Compound	Space group	System	Method	Remark	Result	expt.
Re6Al3As	P4/nmm	-	DFT-r2SCAN	-	net magnetic moment μ 0.0 Bohr magnetons per atom	-
Os7U4Si6	#229	-	DFT-PBE	-	largest atomic magnetic moment 0.66 μB; magnetization 0.10 T; modulus of the electron spin polarization P(E_F) 75 %; E(lowest non-FM order) − E(FM) 2 meV per magnetic atom	-
SiS2OF6	P1	-	r2SCAN+D4	or more	electron effective mass in the heaviest direction 50 m_0; m_h* along the heaviest direction 50 m_0	-
HfAuAl	P3m1	-	DFT-r2SCAN	-	net magnetic moment μ 0.0 Bohr magnetons per atom	-
LaBe2H7	P41212	-	r2SCANh	-	calculated smallest valence-to-conduction band separation at the same k-point 3.30 eV; mass per unit volume 3.40 g/cm^3	-
Ca2Ge3O8	#12	-	DFT-HSE06	-	net magnetic moment μ 0.0 Bohr magnetons per atom	-
BaPa2O6	P-3m1	-	an optimally tuned hybrid (PBE-based)	-	tuned short-range exact-exchange mixing parameter 24.3 %; mean-square spread of the Wannier orbital chosen for optimal tuning 1.47 Å²	-
K4(CO3)(O2)	P21/m	-	DFT-PBEsol	-	V/N 19 Å3/atom	-
MnH2F4	#43	transition: Néel	r2SCAN+U fit to orders, mean field	-	molecular-field Néel point (fit to ordered spin states) 42 K	-
AgV3S6	P-1	-	DFT-r2SCAN	the magnetic order is undecided	net magnetic moment μ 0.4 Bohr magnetons per atom	-
Ca2AsO4Cl	#57	-	DFT-r2SCAN	-	V/N 15 Å3/atom	volume = 15.52 Å³/atom (diffraction)
CaAs2O6	#162	-	DFT-HSE06	-	calculated bandgap 5.8 eV	-
GdMgAg2	Fm-3m	-	DFT-r2SCAN	-	formation energy per atom -0.3 eV/atom	-
CuBaB2O5	#5	-	DFT-r2SCAN	-	V/N 13 Å3/atom	volume = 13.04 Å³/atom (diffraction)
GaCsO2	#42	-	r2SCAN+U	-	net magnetic moment μ 0.0 Bohr magnetons per atom	-
K6C2O8	#1	-	DFT-r2SCAN	-	calculated smallest valence-to-conduction band separation at the same k-point 2.88 eV	-
TiSiSe3	#148	-	HSE06+D3	-	V/N 22 Å3/atom	-
Na4RbCsO3	#107	-	DFT-HSE06	-	calculated smallest valence-to-conduction band separation at the same k-point 3.38 eV	-
Ni6GeBi3S4	#8	-	r2SCAN+rVV10	-	formation energy per atom -0.3 eV/atom	-
SnLi9	#88	-	DFT-r2SCAN	-	net magnetic moment μ 0.0 Bohr magnetons per atom	-
SnGaNiSr6	#71	-	DFT-PBE	-	mass per unit volume 3.93 g/cm^3; energy above the convex hull of competing phases 72 meV atom⁻¹; E_coh 2.51 eV/atom; total density of states (TDOS) at E_F 0.62 per eV per atom	-
BiCdO2Cl	Amm2	-	r2SCAN+rVV10	-	calculated bandgap 2.0 eV	-
SiC	Cmc21	-	DFT-r2SCAN	-	net magnetic moment μ 0.0 Bohr magnetons per atom	-
calcite-type GaBO3	R-3c	-	DD-r2SCANH with spin-orbit coupling	-	calculated bandgap 7.9 eV	-